With r2SCAN, we obtain for tetragonal Hf₂TaInC (space group P4/mmm) an E_f of -0.4 eV/atom.
Calculations on cubic Al₈P₇As (space group F4̄3m) with LDA yield a hole effective mass m_h* harmonically averaged over directions of 0.316 m_0.
Calculations on tetragonal ScInAl₂N₄ (space group P4̄m2) (+1.6% (001) biaxial strain) with r2SCAN yield a calculated band gap of 2.4 eV.
Calculations on trigonal MnBi₂O₆ (space group P3̄1m) with r2SCAN (remark: not the ground state) yield a crystal density of 8.413 g/cm^3, a nearest-neighbor distance averaged over all atoms of 2.011 Å, a cell length a of 5.465 Å, a unit cell dimension c of 4.342 Å and an average nearest-neighbor distance around Bi (CN = 6) of 2.230 Å.
Calculations on tetragonal Cs₂GeCl₂Br₂ (space group I4/mmm) with HSE06 yield a calculated band gap of 2.3 eV.
Calculations on MgAg2GeO4 (space group I-4) with PET-MAD-S 1.6 (machine-learned potential) yield a lowest Γ-point phonon frequency excluding acoustic modes (imaginary reported as negative) of 50.52 cm⁻¹.
With r2SCAN, we obtain for AlGa2P2Sb (space group Cm) (+2% biaxial strain in the (100) plane) (remark: doubtful) a mean high-frequency relative permittivity of 10.47 and a long-wavelength index of refraction (isotropic average) of 3.235.
Calculations on VTa4TiC6 (space group P-3m1) with HSE06 yield a calculated band gap of 0.0 eV.
With MACE-MPA-0 (machine-learned potential), we obtain for monoclinic SrPbHgO₂ICl (space group Cm) a volume per atom of 26 Å³/atom.
Calculations on orthorhombic Nb₃B₄ (space group Immm) (+1.5% [010]/[001] shear strain) with PBEsol yield a lowest Γ-point phonon frequency excluding acoustic modes (imaginary reported as negative) of 199.8 cm⁻¹.
With r2SCAN, we obtain for tetragonal Pb₂AlNbO₆ (space group I4/m) a lowest Γ-point phonon frequency excluding acoustic modes (imaginary reported as negative) of 24.37 cm⁻¹.
With MS0, we obtain for monoclinic BaSrHfPtO₆ (space group Cm) a volume per atom of 13 Å³/atom.
With DSH, we obtain for monoclinic InAl₄Sb₅ (space group Cm) a calculated band gap of 1.8 eV.
With HSE06, we obtain for orthorhombic MoAlO₄ (space group Cmmm) an electronic density of states near the Fermi level (within about 0.2 eV) of 0.062 states/eV per atom.
Calculations on tetragonal SrFeCoSi₂ (space group I4̄m2) with PET-OMat-S (machine-learned potential) yield a volume per atom of 17 Å³/atom.
Calculations on monoclinic Sc₈Se₇S₅ (space group C2) with PET-MAD-S 1.6 (machine-learned potential) yield a polycrystalline transverse sound velocity of 3.139 km s⁻¹ and a Debye temperature from elastic wave velocities of 363.2 K.
Calculations on hexagonal TiPt₆Si₄ (space group P6̄m2) with mBEEF yield an electronic density of states near the Fermi level (within about 0.4 eV) of 0.425 states/eV per atom.
With SevenNet-l3i5 (machine-learned potential), we obtain for orthorhombic Ru₂RhAl₃ (space group Cmmm) a lowest Γ-point phonon frequency excluding acoustic modes (imaginary reported as negative) of 93.73 cm⁻¹.
Calculations on tetragonal AgPt (space group P4/nmm) (SL with (m, n) = (4, 4)) with PBEsol yield an electronic density of states near the Fermi level (within about 0.4 eV) of 0.796 states/eV per atom.
With r2SCAN+SOC, we obtain for orthorhombic BaAg₂ZnSn (space group Imm2) a volume per atom of 25 Å³/atom.
Calculations on orthorhombic Ag₂CdSiS₂Se₂ (space group Fmm2) with PET-OMat-S (machine-learned potential) yield an E_f of -0.4 eV/atom.
With PBEsol, we obtain for hcp Ni (space group P63/mmc) (+1.5% shear strain between [1-100] and [11-20]) an electronic density of states near the Fermi level (within about 0.2 eV) of 1.980 states/eV per atom, a ⟨v_F⟩ of 2.000 10⁵ m/s, a spin polarisation in the vicinity of the Fermi level of -82.92 %, a largest on-site spin moment of 0.673 Bohr magnetons, an E_strained − E_unstrained of 0.800 meV per atom and a shear stress τ of 1.591 GPa. Experimentally, unstrained Ni (Fm-3m) has an ordered moment of 0.6 μB (for Ni, reduced to saturation at 0 K).
Calculations on tetragonal Ca₅S₄Se (space group I4/mmm) with SG4 yield a hole effective mass m_h* harmonically averaged over directions of 0.455 m_0.
With r2SCAN, we obtain for YAsTe (space group P4/nmm) (at 3 GPa) (remark: without LO-TO splitting) a highest phonon wavenumber at q = 0 (without LO–TO splitting) of 198 cm⁻¹.
With HSE06, we obtain for tetragonal Tl₂SCl₄IBr (space group I4mm) (constrained to the Cs₂SCl₄IBr lattice) (remark: without LO-TO splitting) a highest phonon wavenumber at q = 0 (without LO–TO splitting) of 326 cm⁻¹.
Calculations on cubic hafnium(IV) nitride (space group I4̄3d) (uniaxial [110] strain of -1.5%) with r2SCAN yield a calculated E_g^dir of 1.313 eV. When unstrained Hf3N4 (I-43d) is measured, the band gap is 1.8 eV (at an unstated temperature, by x-ray absorption and emission).
Calculations on orthorhombic RuAgO₃ (space group Pmmm) with HSE06 yield an E_f of -0.5 eV/atom.
With PET-MAD-S 1.6+D3(BJ) (machine-learned potential), we obtain for orthorhombic Ag₂HgSiS₂Se₂ (space group Fmm2) a volume per atom of 24 Å³/atom.
With r2SCAN+rVV10, we obtain for BaAl2ZrO6 (space group P-3m1) an electron band mass of 1.71 m_0.
With r2SCAN, we obtain for rhombohedral Al₂SnI₆ (space group R3) (remark: doubtful: it includes the strain energy of another functional's geometry) an E_f of -0.8 eV/atom.
With r2SCAN+rVV10, we obtain for CaCuGa2Ge (space group I4mm) (remark: doubtful: it includes the strain energy of another functional's geometry) an E_f of -0.4 eV/atom.
With PET-OMat-S (machine-learned potential), we obtain for tetragonal FeCu₂Zn₄ (space group I4/mmm) a K_0 of 89 GPa.